Within PBE+D3(BJ), ordered MgBr1.5I0.5 (P3m1) (external pressure of 2 GPa) is found to have a lattice constant a of 3.836 Å, a lattice constant c of 12.20 Å, a density of 4.434 g/cm³, a mean distance to the nearest neighbour of 2.688 Å, a shortest distance from Mg to its first shell of neighbours of 2.658 Å and a longest distance from Mg to its first shell of neighbours of 2.828 Å.
Sn4Si4C5Ge3 (Pm) (-1.5% biaxial strain in the (100) plane) was studied in DFT (r2SCAN), where its lattice constant a equals 6.423 Å, its lattice constant b equals 3.479 Å, its lattice constant c equals 11.90 Å, its density equals 5.399 g/cm³, its mean distance to the nearest neighbour equals 2.065 Å and its shortest distance from Si to its first shell of neighbours equals 1.875 Å.
Within DFT-PBE, BaSrTi2O6 (P4/mmm) (+1% uniaxial strain along [001]) is found to have a lattice constant a of 3.978 Å, a lattice constant c of 8.052 Å, a density of 5.429 g/cm³, a mean distance to the nearest neighbour of 2.151 Å, a shortest distance from Ba to its first shell of neighbours of 2.813 Å and a longest distance from Ba to its first shell of neighbours of 2.880 Å.
Ti2HfC3 (C2/m) (-1% axial strain in the [100] direction) was studied in DFT-PBE, where its lattice constant a equals 10.32 Å, its lattice constant b equals 3.161 Å, its lattice constant c equals 8.907 Å, its density equals 7.814 g/cm³, its mean distance to the nearest neighbour equals 2.185 Å and its shortest distance from Ti to its first shell of neighbours equals 2.146 Å.
Within DFT-PBE, Sn4Fe6DyGe2 (P6/mmm) is found to have a lattice constant a of 5.295 Å and a lattice constant c of 8.736 Å.
Ge3Hf3N8 (P-6) (at 10 GPa) was studied in DFT-PBE, where its lattice constant a equals 8.268 Å, its lattice constant c equals 3.232 Å, its density equals 7.511 g/cm³, its mean distance to the nearest neighbour equals 1.892 Å and its mean distance from the Hf site to its 4 nearest neighbours equals 2.039 Å.
Within DFT-PBEsol, ordered Mg0.5Zn0.5O (R-3m) (-0.75% axial strain in the [0001] direction) is found to have a lattice constant a of 3.013 Å, a lattice constant c of 14.51 Å, a density of 5.315 g/cm³, a mean distance to the nearest neighbour of 2.109 Å, a shortest distance from O to its first shell of neighbours of 2.099 Å and a longest distance from O to its first shell of neighbours of 2.138 Å.
Within DFT-PBEsol, Tl3ClBr2 (P-6m2) is found to have a lattice constant a of 4.424 Å, a lattice constant c of 11.98 Å, a density of 6.614 g/cm³ and a mean distance to the nearest neighbour of 3.225 Å.
Within DFT (r2SCAN), Zn2CaSb2 (P-3m1) is found to have a lattice constant a of 4.444 Å, a lattice constant c of 7.469 Å, a density of 5.386 g/cm³, a mean distance to the nearest neighbour of 2.794 Å, a shortest distance from Sb to its first shell of neighbours of 2.689 Å and a longest distance from Sb to its first shell of neighbours of 2.794 Å. As measured, it has a = 4.441 Å.
Within DFT-PBE, ordered VTa0.5Nb0.5O4 (Immm) (+1.6% axial strain in the [001] direction) is found to have a lattice constant a of 6.007 Å, a lattice constant b of 6.624 Å, a lattice constant c of 6.841 Å, a density of 6.145 g/cm³, a mean distance to the nearest neighbour of 1.999 Å and a shortest distance from V to its first shell of neighbours of 1.986 Å.
Within DFT-PBE, ordered Hf0.5Zr0.5O2 (P2_1/m) (under biaxial strain of -1.5% in the (010) plane) is found to have a lattice constant a of 5.175 Å, a lattice constant b of 3.650 Å, a lattice constant c of 7.101 Å, a density of 8.262 g/cm³, a mean distance to the nearest neighbour of 2.068 Å and a shortest distance from Hf to its first shell of neighbours of 2.054 Å.
NbWSe4 (P-3m1) (-2.4% biaxial strain in the (0001) plane) was studied in r2SCAN+D3(BJ), where its lattice constant a equals 3.294 Å, its lattice constant c equals 26.10 Å, its density equals 8.022 g/cm³, its mean distance to the nearest neighbour equals 2.546 Å, its shortest distance from Nb to its first shell of neighbours equals 2.564 Å and its longest distance from Nb to its first shell of neighbours equals 2.564 Å.
HfPtSe2Te2 (P2/m) was studied in rVV10, where its lattice constant a equals 6.506 Å, its lattice constant b equals 3.897 Å, its lattice constant c equals 6.869 Å, its density equals 7.952 g/cm³, its mean distance to the nearest neighbour equals 2.687 Å and its β of the conventional cell equals 109.4 °.
Within DFT-PBEsol, Ta2ScAlO8 (P2) (external pressure of 4 GPa) is found to have a lattice constant a of 4.631 Å, a lattice constant b of 5.544 Å, a lattice constant c of 4.966 Å, a density of 7.317 g/cm³, a mean distance to the nearest neighbour of 1.919 Å and a shortest distance from Al to its first shell of neighbours of 1.898 Å.
Within DFT-PBE, Ga3AlP4 (Amm2) (-2% biaxial strain in the (001) plane) is found to have a lattice constant a of 3.818 Å, a lattice constant b of 7.632 Å, a lattice constant c of 11.20 Å, a density of 3.664 g/cm³, a mean distance to the nearest neighbour of 2.366 Å and a shortest distance from Al to its first shell of neighbours of 2.363 Å.
FeB-type YNi (Pnma) (+0.8% biaxial strain in the (001) plane) was studied in DFT-PBEsol, where its lattice constant a equals 7.090 Å, its lattice constant b equals 4.107 Å, its lattice constant c equals 5.340 Å, its density equals 6.305 g/cm³, its mean distance to the nearest neighbour equals 2.650 Å and its shortest distance from Y to its first shell of neighbours equals 2.814 Å. In experiments on YNi (Pnma), a = 7.12 Å (single crystal, single-crystal rotation and Weissenberg X-ray photographs, on the paper's own axes).